Computed values

| Compound | Symmetry | measured | Method | Incompressibility [GPa] |
|---|---|---|---|---|
| ordered Ba0.5Ca0.5Al4 | Cmmm | - | MACE-MPA-0 (machine-learned potential) | 54 |
| RuCuAl | Imma | - | PET-OMat-S (machine-learned potential) | 168 |
| alpha-lead dioxide | - | bulk modulus = 141 GPa (II) | PBEsol | 110 |
| Co4HfZrSi4 | C2/m | - | PET-OMat-S (machine-learned potential) | 180 |
| gallium phosphide (GaP) | R-3m | GaP (F-43m): bulk modulus = 88.3 GPa | PBE | 69 |
| LiBaBi | P-6m2 | - | PET-MAD-S 1.6 (machine-learned potential) | 24 |
| Ca2TiSiO6 | P4/mmm | Ca2TiSiO6 (Fm-3m): bulk modulus = 188 GPa (ultrasonic interferometry) | rigid-ion Morse (force field) | 203 |
| ordered Sn0.5Ge0.5 | P63mc | - | PBE | 47 |
| Ti2NbVSi8 | C222 | - | PET-MAD-S 1.6 (machine-learned potential) | 148 |
| Be2SnSiN4 | Ama2 | - | SevenNet-0+D3(BJ) (machine-learned potential) | 192 |
| NbMo3 | P2/m | - | MACE-MPA-0 (machine-learned potential) | 294 |
| Li2PbNAs | P4/mmm | - | PBE | 60 |
| cubic BTO | Pm-3m | bulk modulus = 200 GPa (cubic perovskite) | PBEsol | 178 |
| InAlAsBi | Pmm2 | - | PBE | 44 |
| Fe7Pt | Cmmm | - | EAM (force field) | 188 |
| Pb2CGe | P3m1 | - | PET-OMat-S (machine-learned potential) | 45 |